* CaNi3O7 (R-3): r2SCAN+U cell volume per atom 11.2 Å³ per atom
* Ge(SeO3)2 (P-3): r2SCAN+rVV10 cell volume per atom 13.2 Å³ per atom
* Cu2ZnBSe3Br (Pmn21): HSE06 hybrid DFT net magnetic moment μ 0.00 μB/atom
* CuScSe2 (C2/m): r2SCAN meta-GGA cell volume per atom 21.0 Å³ per atom
* MoTeSe (R3m): r2SCAN+rVV10 shear modulus μ 32 GPa, tensile modulus 77 GPa
* (201) Cs2NiTe2 surface (Pbam), non-spin-polarized: r2SCAN+rVV10 specific surface energy 0.42 J/m²
* C54 titanium disilicide (Fddd): G₀W₀@r2SCAN G0W0 electron lifetime at 2 eV 11.0 fs, G0W0 electron inelastic scattering length at 2 eV 4.1 nm, G0W0 electron inelastic scattering length at 5 eV 1.0 nm, τ_h at 2 eV (G₀W₀) 7.7 fs, hole λ_inel (2 eV, G₀W₀) 3.9 nm
* ZnSi3P2 (I-4m2), temperature: 300: HSE06 hybrid DFT lattice thermal conductivity along the c axis at 300 K (BTE, HSE06) 28.07 W/m-K, increase in lattice thermal conductivity on isotopic purification at 300 K (HSE06) 5.0 %
* Pd2GeAs (Pmn21): r2SCAN meta-GGA density 8.99 g/cc, E_hull (compound itself excluded from the hull) 75 meV/atom, E_coh per atom 4.09 eV/atom, density of states at the Fermi energy 0.40 per eV per atom
* PbYMn2Te8 (P4mm), wavelength: 633, thickness: 10: r2SCAN+rVV10, for the best-conducting or the mean polarisation lowest plasmon energy for the electric field along the most conductive direction or averaged over directions 2.03 eV
* Ca4SnTe5 (C2/m), carriers: holes, per-atom: 0.1: r2SCAN meta-GGA r2SCAN-calculated critical temperature for superconductivity at a hole doping level of 0.1 per atom 8.8 K, r2SCAN-based critical temperature for superconductivity in anisotropic theory under p-type doping of 0.1 holes per atom 8.9 K, r2SCAN λ_ep at a hole doping of 0.1 h⁺/atom 1.48, ω_log (r2SCAN, 0.1 holes/atom) 6.3 meV
* thorium monophosphide (P63/mmc), non-spin-polarized: r2SCAN meta-GGA cell volume per atom 26.1 Å³ per atom [experiment: ThP (Fm-3m): volume = 24.69 Å³/atom (diffraction)]
* BaMoO3 (P63/mmc): r2SCAN meta-GGA shear modulus μ 67 GPa, tensile modulus 172 GPa [experiment: BaMoO3 (cubic perovskite, Pm-3m): shear modulus = 94 GPa]
* GaAlI4 (Pnna): HSE06 hybrid DFT calculated minimum vertical gap between the valence and conduction bands 3.96 eV
* stannite-type CZGSe: r2SCAN meta-GGA net magnetic moment μ 0.00 μB/atom
* BaW2O6 (C2/m): r2SCAN+U bulk modulus B 91 GPa
* 1T-tin(IV) selenide (P-3m1): vdW-DF-cx cell volume per atom 25.7 Å³ per atom [experiment: volume = 25.73 Å³/atom (diffraction)]
* Cu2Ag2SnP10 (Cm): HSE06 hybrid DFT cell volume per atom 19.1 Å³ per atom
* Pb4Hf3TiO12 (Pm): r2SCAN meta-GGA cell volume per atom 13.9 Å³ per atom
* (211) K4In4Ge19 surface (P-43n): r2SCAN meta-GGA (remark: may be polar) specific surface energy 0.62 J/m²
* PbTi3O7 (P21/m): HSE06 hybrid DFT cell volume per atom 14.6 Å³ per atom
* Sr8Be2GeSi5B4O28 (P1): HSE06 hybrid DFT calculated minimum vertical gap between the valence and conduction bands 6.62 eV
* (0001) Sb2SeS2 surface (R-3m): r2SCAN+rVV10 specific surface energy 0.15 J/m²
* Na3Ba2NbP4 (P-3m1): HSE06 hybrid DFT cell volume per atom 27.7 Å³ per atom